DFT results

According to DFT-HSE06, ZnSnPb₂Se₄ in P4/mmm has a calculated direct band gap of 0.390 eV. According to HSE06+D3(BJ), GeH₃BCl₅PSi in P2₁/m (at 1 GPa) has a calculated direct band gap of 3.774 eV. At the DD-r2SCANH level, C₁₈H₁₀Cl₂O₂S₂ in P1̄ (at 3 GPa) shows a calculated direct band gap of 2.529 eV. Experimentally, C18H10Cl2O2S2 (P-1) at ambient pressure has an optical gap of 2.08 eV (295 K, optical spectroscopy). At the revTPSS level, Al₃BP₄ in R3m shows a calculated direct band gap of 1.257 eV. At the DD-RSH-CAM level, C4H6N6O3 in C2/c (at 2 GPa) shows a calculated direct band gap of 5.282 eV. At the HSE06+D3 level, C₆Br₆ in P2₁/c (-1.5% biaxial strain in the (100) plane) shows a calculated direct band gap of 3.675 eV, a directionally averaged hole effective mass (harmonic mean) of 2.181 m_e, an energy relative to the unstrained structure of 0.471 meV per atom and a half-trace of the in-plane stress tensor (compression negative) of -0.183 GPa. According to v2-sregTM, V₂LuLaO₈ in I4̄m2 has a calculated direct band gap of 3.113 eV. According to SCAN, HgZn₄SeTe₄ in P1 (+2.4% biaxial strain in the (001) plane) has a calculated direct band gap of 0.732 eV. According to DFT-r2SCAN, ZnPb₅STe₅ in P3m1 has a calculated direct band gap of 1.194 eV. According to DD-r2SCANH, BaCaPBr in R-3m has a calculated direct band gap of 3.535 eV. At the DFT-HSE06 level, Mg₂PN₃ in Cmc2₁ shows a calculated direct band gap of 5.846 eV. According to HSE06@PBE, tetragonal CsAuBr3 perovskite in I4/mmm (-0.8% biaxial strain in the (001) plane) has a calculated direct band gap of 0.985 eV. Experimentally, unstrained CsAuBr3 (distorted perovskite, I4/mmm) has an optical gap of 1.6 eV (optical reflectivity). At the DFT-HSE06 level, CdS (cadmium(II) sulfide) in R3m (+1.5% uniaxial strain along [1-100]) shows a calculated direct band gap of 2.164 eV, an energy relative to the unstrained structure of 0.695 meV per atom and a uniaxial stress (+ tensile, − compressive) of 0.801 GPa. When unstrained CdS (hexagonal, P63mc) is measured, the band gap is 2.42 eV. At the DFT-HSE06 level, AlKTe₂ in P4₂/m (-1.5% biaxial strain in the (001) plane) shows a calculated direct band gap of 3.080 eV, a directionally averaged hole effective mass (harmonic mean) of 0.906 m_e, an energy relative to the unstrained structure of 0.836 meV per atom and a half-trace of the in-plane stress tensor (compression negative) of -0.177 GPa. At the r2SCAN+rVV10 level, In₂Pb₂S₃Po₂ in P3̄m1 (+1.6% biaxial strain in the (0001) plane) shows a calculated direct band gap of 0.182 eV. According to DFT-r2SCAN, ZnSnPb₂S₄ in Pm (at 8 GPa) has a calculated direct band gap of 1.362 eV. According to DFT-HSE06, HfAu₂Cs₂Se₄ in C222 has a calculated direct band gap of 2.227 eV. At the vdW-DF3-opt1 level, MoBaS₄ in I4₁/a (+2.4% biaxial strain in the (001) plane) shows a calculated direct band gap of 1.196 eV. According to revPBE0, RhMnHfGe in F4̄3m has a calculated direct band gap of 2.170 eV. At the DFT-r2SCAN level, C8H7ClO2Ru in P-1 (+3% biaxial strain in the (001) plane, other dimensions held) shows a calculated direct band gap of 2.979 eV. At the TM level, B1 yttrium mononitride (+0.75% uniaxial strain along [001]) shows a calculated direct band gap of 0.608 eV. In the lab, unstrained YN (Fm-3m) shows a smallest direct gap of 1.45 eV (powder, optical absorption edge). At the DD-r2SCANH level, Sr₃V₂O₈ (strontium orthovanadate) in C2 shows a calculated direct band gap of 6.537 eV. In experiments on Sr3V2O8 (rhombohedral, R-3m), the optical gap is 3.85 eV (fundamental absorption boundary, optical absorption). At the DD-RSH-CAM level, Ta₂SrK₂O₇ in I4/mmm (-1% uniaxial strain along [110]) shows a calculated direct band gap of 5.760 eV. According to HSE06+D3, C2N2Te2 in P212121 (at 2 GPa) has a calculated direct band gap of 2.991 eV. According to DFT-HSE06, TiAgScSe₄ in Imma has a calculated direct band gap of 0.356 eV and a directionally averaged hole effective mass (harmonic mean) of 0.249 m_e. According to DFT-r2SCAN, Sc2In2Al3N7 in Cm (-1.6% uniaxial strain along [010]) has a calculated direct band gap of 2.649 eV. At the GW (G0W0 from r2SCAN) level, Li₂NaCs₂Br₅ in P1 (+3% uniaxial strain along [100], other dimensions held) shows a calculated direct band gap of 6.761 eV. According to TPSSh, Zn₂CdSeTe₂ in P3m1 (+1.5% uniaxial strain along [11-20]) has a calculated direct band gap of 0.875 eV. According to DFT-r2SCAN, ZnHgCd₂S₄ in Pm has a calculated direct band gap of 1.174 eV. At the DFT-HSE06 level, Al2O3 in Pna21 shows a calculated direct band gap of 7.028 eV and a median of the energy distribution of optical transitions of 15.12 eV. In experiments on Al2O3 (sapphire, R-3c), the band gap is 8.86 eV (perpendicular orientation). According to DFT-HSE06, GaS (gallium(II) sulfide) in Pnnm (started as Pnnm) has a calculated direct band gap of 3.235 eV. In the lab, GaS (P63/mmc) shows a smallest direct gap of 3.05 eV. At the HSE06+D3 level, C₂₈H₂₆Ge₂ in P1̄ shows a calculated direct band gap of 1.607 eV.